{"formula": "BaO3W", "sg": "Pm-3m", "xc": "r2SCAN", "V/N [A^3/atom]": 13.3}
{"formula": "N4NiWZr", "sg": "P4122", "xc": "r2SCAN", "V/N [A^3/atom]": 11.6}
{"formula": "orpiment (arsenic trisulfide)", "case": "nonmagnetic calculation", "measured": "As2S3 (P21/c): volume = 23.14 Å³/atom (diffraction)", "xc": "r2SCAN+rVV10", "V/N [A^3/atom]": 23.6}
{"formula": "Mo3Ni2O8", "sg": "P63mc", "xc": "HSE06", "V/N [A^3/atom]": 10.8}
{"formula": "palladium monocarbide", "sg": "P-3", "xc": "r2SCAN+rVV10", "V/N [A^3/atom]": 12.0}
{"formula": "Co12Ni", "sg": "R-3", "xc": "r2SCAN", "V/N [A^3/atom]": 10.8}
{"formula": "N2Rb", "sg": "Immm", "xc": "r2SCAN", "V/N [A^3/atom]": 21.7}
{"formula": "BiNbTa6", "sg": "Pmm2", "xc": "r2SCAN", "V/N [A^3/atom]": 18.8}
{"formula": "BeCN2W2", "sg": "R3m", "xc": "r2SCAN", "V/N [A^3/atom]": 9.4}
{"formula": "Mn2RhTi", "sg": "P4mm", "xc": "r2SCAN", "V/N [A^3/atom]": 14.5}
{"formula": "Ge2MoP6", "sg": "P-1", "xc": "r2SCAN+rVV10", "V/N [A^3/atom]": 17.4}
{"formula": "Sc2Sn", "sg": "I4/mmm", "xc": "r2SCAN", "V/N [A^3/atom]": 24.0}
{"formula": "IrO5Y2", "sg": "C2/m", "xc": "r2SCAN", "V/N [A^3/atom]": 13.3}
{"formula": "B2HfO6Sr", "sg": "R3", "xc": "PBE0", "V/N [A^3/atom]": 12.2}
{"formula": "Mo2Ni3Si3Tc", "sg": "Pnma", "xc": "r2SCAN", "V/N [A^3/atom]": 12.4}
{"formula": "Cu6Sn", "sg": "C2/m", "xc": "r2SCAN", "V/N [A^3/atom]": 13.4}
{"formula": "BCrF6", "sg": "P-1", "xc": "r2SCAN+U", "V/N [A^3/atom]": 12.9}
{"formula": "BTi3", "sg": "P21/m", "xc": "r2SCAN", "V/N [A^3/atom]": 14.0}
{"formula": "CFeHfV", "sg": "I4mm", "xc": "r2SCAN", "V/N [A^3/atom]": 13.0}
{"formula": "molybdenum pentoxide", "sg": "C2/c", "xc": "PBE0", "V/N [A^3/atom]": 15.0}
{"formula": "Ta2Bi2O", "sg": "P-421m", "xc": "r2SCAN+rVV10", "V/N [A^3/atom]": 23.0}
{"formula": "MgAs2O6", "sg": "P321", "case": "no spin", "xc": "r2SCAN+U", "V/N [A^3/atom]": 9.5}
{"formula": "Ti4C", "sg": "R-3m", "case": "no spin", "xc": "r2SCAN", "V/N [A^3/atom]": 14.9}
{"formula": "CsGe2Te3Tl", "sg": "P213", "xc": "r2SCAN+rVV10", "V/N [A^3/atom]": 37.9}
{"formula": "Zr5B4", "sg": "R-3m", "xc": "r2SCAN", "V/N [A^3/atom]": 14.7}
{"formula": "CoMnNaRbSe3", "sg": "P212121", "xc": "HSE06", "V/N [A^3/atom]": 27.5}
{"formula": "BaZn4", "sg": "I4/mmm", "case": "nonmagnetic calculation", "xc": "r2SCAN", "V/N [A^3/atom]": 22.0}
{"formula": "Sc6Si", "sg": "P-1", "xc": "r2SCAN", "V/N [A^3/atom]": 22.9}
{"formula": "AsLa5P3", "sg": "Cm", "xc": "HSE06", "V/N [A^3/atom]": 30.5}
{"formula": "CuFeO3", "sg": "P63/mmc", "xc": "r2SCAN+U", "V/N [A^3/atom]": 10.4}
{"formula": "B2CoOs4Sc2W", "sg": "P4/mbm", "xc": "PBEsol", "V/N [A^3/atom]": 12.9}
{"formula": "CdOsSc2", "sg": "P4/mmm", "xc": "r2SCAN+rVV10", "V/N [A^3/atom]": 19.0}